Calculated properties

| crystal | symmetry | case | theory | remark | calculated band gap [eV] | experiment |
|---|---|---|---|---|---|---|
| MnO6SeSr2 | #87 | - | EV93 | not the ground state | 0.00 | - |
| Hg2SSeSn2Te2 | #6 | - | r2SCAN+rVV10 | - | 0.00 | - |
| Ag3AsSe4 | #215 | biaxial ε∥ = -0.8%, (111) plane | r2SCAN+D3(BJ) | - | 0.00 | - |
| CuHfIr | #63 | - | HSE12+SOC | - | 0.00 | - |
| Au8BaLa2Sr | #71 | - | vdW-DF | - | 0.00 | - |
| HfLaO6Sr2 | #12 | - | hybrid DFT (HSE06) | doubtful: a missing or small moment may come from starting with too little spin, or none | 0.00 | - |
| LaNbO4 | #13 | - | M06-SX | - | 5.56 | LaNbO4 (monoclinic fergusonite, C2/c): band gap 4.35 eV (powder, UV-vis diffuse reflectance) |
| AgNa3Te | #176 | - | rev-vdW-DF2 | - | 0.00 | - |
| CdHgMgMnO4 | #8 | in the unit cell of MgCdHgZnO4 | DFT (r2SCAN) | - | 0.00 | - |
| At3CaK | #194 | - | DD-r2SCANH | - | 4.34 | - |
| Al4As3BNP | #8 | - | LC-ωPBE | - | 4.97 | - |
| BrCl3Zr | #31 | - | r2SCAN+SOC | - | 4.26 | - |
| 4H-Ge | - | - | HSE12s | - | 0.60 | - |
| PbS2Zn | #31 | - | r2SCAN+SOC | - | 1.79 | - |
| Hf2WSb | P4/mmm | - | HSE12s | - | 0.00 | - |
| B2 PdAl | Pm-3m | +1.12% shear strain between [110] and [001] | hybrid DFT (HSE06) | - | 0.00 | - |
| BaNNi2Si2 | #139 | - | r2SCAN+SOC | - | 0.00 | - |
| O6PbSc2Sn | #146 | biaxial ε∥ = +3%, (0001) plane | hybrid DFT (HSE06) | - | 3.37 | - |
| chalcopyrite BCuSe2 | - | -1.5% uniaxial deformation along [110] | RS-DDH | - | 2.34 | - |
| Ag2Ni2Zn | #139 | - | LAK | - | 0.00 | - |
| C15 MgZn2 | - | - | hybrid DFT (HSE06) | - | 0.00 | MgZn2 (phase not stated): band gap 0 eV (metallic, no gap) |
| AsGaOSi | #129 | in the unit cell of CrAsSiO | hybrid DFT (HSE06) | - | 0.00 | - |
| Ga2N5PSi2Sr2 | #1 | - | DSH | - | 3.93 | - |
| PdSb2 | #58 | - | HSEsol | - | 0.00 | PdSb2 (Pa-3): band gap 0 eV (a metal, no gap) |
| CV2 | P-3m1 | +5.4% shear strain between [0001] and [1-100] | AM05 | - | 0.00 | unstrained VC0.5 (alloy, orthorhombic, Pbcn): band gap 0 eV (a metal, no gap) |
| CsGaHg2Se4 | #23 | - | DD-r2SCANH | - | 2.82 | - |
| stannite-type CdCu2SiTe4 | - | biaxial ε∥ = +2%, (110) plane | HISS+SOC | - | 1.23 | - |
| C3Mg2 | #12 | +3% equibiaxial strain in (100), other strain components zero | r2SCAN+rVV10 | - | 1.54 | - |
| Hg6S5Se | C2/m | - | hybrid DFT (HSE06) | - | 0.00 | - |
| Au2AgSn | Pm | - | hybrid DFT (HSE06) | - | 0.00 | - |
| MoZrSnSe6 | R3 | - | hybrid DFT (HSE06) | - | 0.21 | - |
| CdHg2Zn2S5 | R3m | - | DFT (r2SCAN) | - | 0.67 | - |